First-principles data

Within r2SCAN, Sb3Al2N5 [I-4m2, tetragonal] (same cell size and shape as In3Al2N5) is found to have a mean distance to the nearest neighbour of 1.980 Å and a mean distance from the Sb site to its 4 nearest neighbours of 2.199 Å. Within N12-SX, the Sc-Rh-Pt compound ScRhPt2 [P4/mmm, tetragonal] is found to have a volume of 15.3 Å³ per atom. Within MS-B86bl, anatase-type ZrO2 (ε_biax = +1.2% in the (110) plane) is found to have a volume of 14.7 Å³ per atom. Measurements on unstrained ZrO2 (P21/c) find a volume of 11.74 Å³/atom (diffraction). the Mn-Al compound MnAl [P4/mmm, tetragonal] was studied in PBEsol, where its lattice constant a equals 2.949 Å, its lattice constant c equals 2.845 Å, its density equals 5.499 g/cm³ and its mean distance to the nearest neighbour equals 2.524 Å. In experiments on it, a = 2.773, c = 3.608 Å (powder, synchrotron X-ray diffraction). In experiments on MnAl (τ (L1_0), P4/mmm), the density is 5.2 g/cm³. Within SCAN+rVV10, CaZnOS [P6_3mc, hexagonal] (+0.75% uniaxial deformation along [11-20]) is found to have an energy relative to the unstrained cell of 0.244 meV/atom and a uniaxial stress, positive in tension of 0.658 GPa. Within r2SCAN, In4GaPSb4 [R3m, rhombohedral] is found to have an energy of formation of -0.22 eV per atom. Rb2Mg2AsSb [P4mm, tetragonal] was studied in PBEsol, where its elastic constant C13 equals 13.43 GPa, its elastic constant C33 equals 32.55 GPa, its elastic constant C44 equals 11.12 GPa, its Poisson's ratio (Hill average) equals 0.229, its longitudinal speed of sound in a polycrystal equals 3.441 km/s and its transverse speed of sound in a polycrystal equals 2.041 km/s. magnesium cadmium zinc selenide (Mg2CdZn2Se5) [I-4m2, tetragonal] was studied in PBEsol, where its static permittivity equals 9.1. BaHOI [P6_3mc, hexagonal] was studied in PBEsol, where its mean electron mass equals 0.33 electron masses. rubidium cadmium bromide (Rb2CdBr4) [I4/mmm, tetragonal] (same cell size and shape as Rb2CrBr4) was studied in HSE06, where its calculated band gap equals 3.64 eV. A15 W was studied in PET-OMAD-S (machine-learned potential), where its bulk modulus equals 305 GPa. In the lab, W (bcc, Im-3m) shows a bulk modulus of 308 GPa. Within HSE06, the Ti-Ag compound Ti3Ag [P4/mmm, tetragonal] is found to have a density of states within about 0.2 eV of the Fermi level of 0.641 states/eV per atom and a mean Fermi velocity of 2.732 10⁵ m/s. the Nb-Ni compound Nb2Ni [C2/m, monoclinic] was studied in r2SCAN+rVV10, where its volume equals 15.3 Å³ per atom. Within r2SCAN+SOC, In2GaTe2Se [P-3m1, trigonal] (ε_biax = +1.5% in the (11-20) plane) is found to have an energy relative to the unstrained cell of 2.559 meV/atom and a mean in-plane stress, positive in tension of 1.100 GPa. GaAl2P2N [Imm2, orthorhombic] was studied in PET-OMAD-S (machine-learned potential) (remark: without LO-TO splitting), where its top optical phonon equals 518 cm⁻¹. Within PBEsol, YCu2As2 [P-3m1] is found to have a lowest optical phonon at the zone centre (negative if imaginary) of 66.93 cm⁻¹. Within r2SCAN, lithium oxide (Li2O) [P4_2/mnm, tetragonal] ((110) plane strained biaxially by -3.6%, remaining dimensions unchanged) is found to have an energy relative to the unstrained cell of 17.76 meV/atom and a mean in-plane stress, positive in tension of -9.225 GPa. lutetium manganese nickel germanide (Lu2Mn3NiGe4) [C222, orthorhombic] was studied in MACE-MPA-0 (machine-learned potential) (remark: without LO-TO splitting), where its top optical phonon equals 255 cm⁻¹. Within r2SCAN, In2GeTe [I-42d, tetragonal] (ε_biax = +0.8% in the (001) plane) is found to have an energy relative to the unstrained cell of 0.779 meV/atom and a mean in-plane stress, positive in tension of 0.470 GPa. scheelite-type YVO4 [I41/a] (+2% uniaxial strain along [001], other dimensions held) was studied in PBEsol, where its lowest optical phonon at the zone centre (negative if imaginary) equals 142.9 cm⁻¹, its mean electronic relative permittivity equals 5.007, its long-wavelength refractive index (mean over directions) equals 2.238 and its birefringence (extraordinary less ordinary index) equals -0.103. In experiments on unstrained YVO4 (I41/amd), the size of the birefringence is 0.2268 (single crystal, at 589 nm, positive uniaxial). In experiments on unstrained YVO4 (tetragonal, I41/amd), the refractive index is 2.1 (single crystal, average index). Within r2SCAN, InBP2 [Pmc2_1, orthorhombic] is found to have a volume of 17.7 Å³ per atom. Mg3CdSTe3 [R3m, rhombohedral] was studied in PET-OMat-S (machine-learned potential), where its bulk modulus equals 37 GPa. copper yttrium chloride (CuYCl4) [I-4, tetragonal] was studied in DSH, where its calculated smallest direct gap equals 6.980 eV. Within r2SCAN, antiperovskite Li3TeH is found to have a calculated smallest direct gap of 4.420 eV.